First-principles data

Task: estimate the PBEsol result for a (110) film of ZnS (about 10 Å thick, with Se for the outermost S).
Answer: theoretical min. direct gap 2.099 eV

Task: estimate the PBE result for SnGeO4 in P21/c.
Answer: theoretical min. direct gap 0.662 eV

Q: What does HSE06@PBE give for a two-dimensional crystal of ordered InTe0.25Se0.25S0.5 in Pm, no. 6 (2-layer-thick film)?
A: The theoretical min. direct gap is 1.534 eV.

Task: estimate the r2SCAN+D3(BJ)-ATM result for a sheet of Hf4PtS8Se2 in Cm (1 layer).
Answer: theoretical min. direct gap 1.205 eV

Task: estimate the PBE result for a thin (110)-oriented layer of ScYN2 (~10 Å slab cut parallel to {100} of the cubic parent structure, with In occupying the outermost Y sites).
Answer: theoretical min. direct gap 0.518 eV

Task: estimate the HSE06@PBE result for a thin (010)-oriented layer of ZnHgCdTe3 (thickness ≈ 9 Å, indexed as {100} in the underlying tetragonal cell).
Answer: theoretical min. direct gap 1.720 eV

Q: What does HSE06 give for the (10-10) surface of ordered Hg0.5Zn0.5S in P6_3mc, no. 186 (t_film = 10.2 Å)?
A: The theoretical min. direct gap is 1.657 eV.

Task: estimate the HSE06 result for the (110) surface of zinc-blende ScN (t_film = 10.3 Å).
Answer: theoretical min. direct gap 2.742 eV
In experiments on bulk ScN (rock-salt, Fm-3m), the smallest direct gap is 2.1 eV.

Q: What does HSE06@PBE give for wurtzite ZnTe?
A: The theoretical min. direct gap is 2.233 eV.
Measurements on ZnTe (P63mc) find a band gap of 2.3 eV (nanostructure, micro-photoluminescence of single nanowires at room temperature).

Task: estimate the HSE06 result for the (010) surface of TiO2 in Pnma, no. 62 (t_film = 9.4 Å).
Answer: theoretical min. direct gap 4.548 eV
When bulk TiO2 (anatase, I41/amd) is measured, the smallest direct gap is 3.5 eV.

Q: What does HSE06@PBE give for the (0001) surface of Mg2CaSb2 in P-3m1, no. 164 (t_film = 22.4 Å)?
A: The theoretical min. direct gap is 2.348 eV.

Task: estimate the rev-vdW-DF2 result for a two-dimensional crystal of ordered W0.5Mo0.5Se2 in C2/m, no. 12 (2-layer-thick film).
Answer: theoretical min. direct gap 1.333 eV
When bulk W0.5Mo0.5Se2 (alloy, P63/mmc) is measured, the smallest direct gap is 1.6 eV (80 K, reflectance).